PBEsol gives BaAuAgGe2 [I-4m2] a DOS within ~0.2 eV of EF of 0.356 states/eV per atom, a Voigt–Reuss–Hill shear modulus of 35.08 GPa, a modulus of elasticity (Hill average) of 90.65 GPa, a stiffness matrix element C11 of 126.8 GPa, a stiffness matrix element C12 of 32.57 GPa and a stiffness matrix element C13 of 55.70 GPa.
HSE06 gives V2Cu [P21/m] a DOS within ~0.2 eV of EF of 0.597 states/eV per atom.
WC predicts that cubic perovskite SrFeO3 [Pm-3m] has a DOS within ~0.2 eV of EF of 0.209 states/eV per atom, an electron spin polarization in an energy window around EF of -26.96 % and a largest on-site spin moment of 2.902 Bohr magnetons. Experiment gives SrFeO3 (Pm-3m) an ordered moment of 2.96 μB (cubic perovskite, single crystal, for Fe, 2 K, single-crystal neutron diffraction).
BEEF-vdW predicts that ScInSb2Te6 [R3m] has a DOS within ~0.2 eV of EF of 0.193 states/eV per atom.
PBEsol predicts that CaHfPt2Sn [I-4m2] (on the lattice of CaTiPt2Sn) has a DOS within ~0.2 eV of EF of 0.568 states/eV per atom.
HSE06 predicts that C1 Hf2 [#162] (lattice fixed to that of Ta2C) has a DOS within ~0.2 eV of EF of 0.621 states/eV per atom.
r2SCAN predicts that Ag1 Ni5 [#123] (lattice fixed to that of Ni5Cu) has a DOS within ~0.2 eV of EF of 1.064 states/eV per atom, an electron spin polarization in an energy window around EF of -75.40 % and a largest on-site spin moment of 0.775 Bohr magnetons.
OFR2 gives Ba1 La2 Mg3 [#123] (uniaxially strained by -4.5% along [110]) a DOS within ~0.2 eV of EF of 0.952 states/eV per atom, an energy relative to the unstrained structure of 10.27 meV per atom and a uniaxial stress (+ tensile, − compressive) of -2.068 GPa.
vdW-DF3-opt1 predicts that Pd1 Si2 Y1 [#166] (lattice fixed to that of YPdGe2) has a DOS within ~0.2 eV of EF of 0.379 states/eV per atom and a mean magnitude of the group velocity on the Fermi surface of 5.989 10⁵ m/s.
r2SCAN predicts that Nb1 Pt1 Se4 [#10] has a DOS within ~0.2 eV of EF of 0.550 states/eV per atom.
HSE06 gives F6 Fr1 Pt1 [#166] (remark: doubtful: the cell isn't fully relaxed) a DOS within ~0.2 eV of EF of 0.648 states/eV per atom, a stiffness matrix element C11 of 12.65 GPa, a stiffness matrix element C12 of 5.76 GPa, a stiffness matrix element C13 of 8.13 GPa, a stiffness matrix element C33 of 4.40 GPa and a stiffness matrix element C44 of 3.80 GPa.
LDA gives Ir2 Mg3 Rh1 Si3 [#189] a DOS within ~0.2 eV of EF of 0.444 states/eV per atom.
r2SCAN+SOC gives Pt1 Ta7 [#139] a DOS within ~0.2 eV of EF of 0.675 states/eV per atom.
r2SCAN gives NbRhCo4 [F-43m] a DOS within ~0.2 eV of EF of 0.971 states/eV per atom, an electron spin polarization in an energy window around EF of -54.33 % and a largest on-site spin moment of 1.908 Bohr magnetons.
vdW-DF-C09 predicts that AuPdSn [P4/nmm] (on the lattice of AuInSn) (remark: doubtful: a control may not isolate what it is meant to, or may not be quite as described) has a DOS within ~0.2 eV of EF of 0.610 states/eV per atom.
HISS predicts that Al2 Co1 Pt1 [#26] (lattice fixed to that of CoCuAl2) has a DOS within ~0.2 eV of EF of 0.191 states/eV per atom, an electron spin polarization in an energy window around EF of 21.58 % and a largest on-site spin moment of 1.570 Bohr magnetons.